Calculated properties

Task: estimate the r2SCAN+rVV10 result for a 2D sheet of Ge3S2Se4 (remark: doubtful).
Answer: ionization potential 5.7 eV

Task: estimate the PBEsol result for Nb2O5 (P2/m).
Answer: atomic volume 14 Å³ per atom
Measurements on Nb2O5 (C2/c) find a volume of 11.91 Å³/atom (diffraction).